First-principles data

orthorhombic Ta$_{7}$TiC$_{8}$ in Pmmm, No. 47, under biaxial strain of +1.6% in the (001) plane
functional: GGA-PBE
atomic volume: 11 Å^3/atom

monoclinic PbSeO$_{3}$ in P2$_{1}$/m, No. 11
functional: rVV10
atomic volume: 16 Å^3/atom
measured: volume = 16.00 Å³/atom (diffraction)

HfV3O8 in Immm
functional: PET-OMat-S (machine-learned potential)
atomic volume: 11 Å^3/atom

GeSi2 in Imm2, at 1 GPa
functional: PET-OMAD-S (machine-learned potential)
atomic volume: 21 Å^3/atom

SiGe in R3m
functional: GGA-PBE
atomic volume: 22 Å^3/atom

InS in C2/m, +0.5% biaxial strain in the (001) plane
functional: revPBE+D3(BJ)
atomic volume: 23 Å^3/atom
measured: unstrained InS (Pnnm): volume = 23.29 Å³/atom (diffraction)

rock-salt GeSe
functional: GGA-PBEsol
atomic volume: 22 Å^3/atom
measured: GeSe (Pnma): volume = 22.91 Å³/atom (diffraction)

cubic Ca$_{3}$NP in Pm$\bar{3}$m, No. 221
functional: GGA-PBE
atomic volume: 21 Å^3/atom
measured: volume = 21.16 Å³/atom (diffraction)

hexagonal WSeTe in P$\bar{6}$m2, No. 187
functional: MACE-MPA-0+D3(BJ) (machine-learned potential)
atomic volume: 22 Å^3/atom

hexagonal Li$_{6}$CS in P$\bar{6}$m2, No. 187, under biaxial strain of +3% in the (0001) plane
functional: PET-OMat-S (machine-learned potential)
atomic volume: 13 Å^3/atom

HfTiZr2S8 in C222
functional: GFN1-xTB (tight binding)
atomic volume: 23 Å^3/atom

trigonal TiTa$_{3}$Co$_{8}$ in P3m1, No. 156, [0001] axis strained uniaxially by -1.5%
functional: MACE-MPA-0 (machine-learned potential)
atomic volume: 13 Å^3/atom

orthorhombic Ga$_{3}$PAs$_{2}$ in Cmc2$_{1}$, No. 36
functional: PET-MAD-S 1.6 (machine-learned potential)
atomic volume: 22 Å^3/atom

orthorhombic ordered Ge$_{0.75}$Si$_{0.25}$O$_{2}$ in Cmmm, No. 65
functional: rigid-ion Morse (force field)
atomic volume: 9 Å^3/atom

trigonal MoSSe in P$\bar{3}$m1, No. 164
functional: GFN1-xTB (tight binding)
remark: doubtful: it relaxed to a cell whose proportions differ from the given one's by over 8%
atomic volume: 19 Å^3/atom

SiO2 in P6422, -1.2% uniaxial strain along [1-100]
functional: PET-OMat-S (machine-learned potential)
atomic volume: 14 Å^3/atom
measured: unstrained SiO2 (P6222): volume = 13.23 Å³/atom (diffraction)

rhombohedral ordered Zr$_{0.5}$Ti$_{0.5}$N in R$\bar{3}$m, No. 166
functional: PET-OMat-S (machine-learned potential)
atomic volume: 11 Å^3/atom

monoclinic Sn$_{6}$C$_{5}$ in C2/m, No. 12
functional: GGA-PBEsol
atomic volume: 15 Å^3/atom

alpha-Ca
functional: GGA-PBEsol
atomic volume: 41 Å^3/atom
measured: volume = 43.63 Å³/atom (299 K, diffraction)

Ba2SrTi3O9 in P4/mmm, -0.5% uniaxial strain along [001]
functional: r²SCAN
atomic volume: 12 Å^3/atom

rhombohedral Tl$_{6}$TeO$_{6}$ in R$\bar{3}$, No. 148, [1$\bar{1}$00] axis strained uniaxially by +2.25%
functional: GGA-PBE
atomic volume: 24 Å^3/atom

rhombohedral Mn$_{2}$FeTe$_{3}$ in R$\bar{3}$c, No. 167
functional: PET-OMat-S (machine-learned potential)
atomic volume: 22 Å^3/atom

trigonal Pt$_{2}$Al$_{3}$ in P$\bar{3}$m1, No. 164, under an applied pressure of 8 GPa
functional: MEAM (force field)
atomic volume: 16 Å^3/atom

monoclinic Al$_{2}$GeSiO$_{7}$ in Cm, No. 8, under biaxial strain of +0.5% in the (001) plane
functional: SevenNet-0 (machine-learned potential)
atomic volume: 11 Å^3/atom

rutile TiO2 in P42/mnm
functional: LDA
atomic volume: 10 Å^3/atom
measured: volume = 10.41 Å³/atom (diffraction)

rhombohedral Al$_{3}$B$_{2}$As$_{3}$Sb$_{2}$ in R3m, No. 160, under an applied pressure of 4 GPa
functional: PET-OMAD-S (machine-learned potential)
atomic volume: 20 Å^3/atom

rhombohedral Zr$_{2}$TaNb$_{2}$N$_{5}$ in R3m, No. 160
functional: GGA-PBEsol
atomic volume: 11 Å^3/atom

Sr2YSbO6 in Fm-3m
functional: GGA-PBEsol
atomic volume: 14 Å^3/atom

tetragonal Nb$_{4}$Ni$_{3}$P$_{8}$ in P$\bar{4}$m2, No. 115
functional: SevenNet-l3i5 (machine-learned potential)
atomic volume: 14 Å^3/atom

rhombohedral Ge$_{13}$Si in R3m, No. 160, under biaxial strain of +3% in the (10$\bar{1}$0) plane
functional: GGA-PBEsol
atomic volume: 24 Å^3/atom

monoclinic Mn$_{2}$Fe$_{2}$Co in Cm, No. 8
functional: SevenNet-l3i5 (machine-learned potential)
atomic volume: 11 Å^3/atom

rhombohedral HgAlO$_{2}$ in R$\bar{3}$m, No. 166
functional: SevenNet-l3i5 (machine-learned potential)
atomic volume: 12 Å^3/atom